crystal  space group  case  method  average volume per atom [Å^3/atom]  experimental value
hafnium silicate (HfSiO₄)  #216  +2.4% uniaxial strain along [110]  r2SCAN meta-GGA  23.0  unstrained HfSiO4 (I41/amd): volume = 10.73 Å³/atom (diffraction)
Ni5AgCu4Bi2  Cm  -  DFT (PBEsol)  13.5  -
C₄H₉PO₄S  #7  +3% uniaxial strain along [001]  r²SCAN+D3(BJ)  10.7  -
RhCu₇  #187  at 5 GPa  DFT (PBEsol)  12.6  -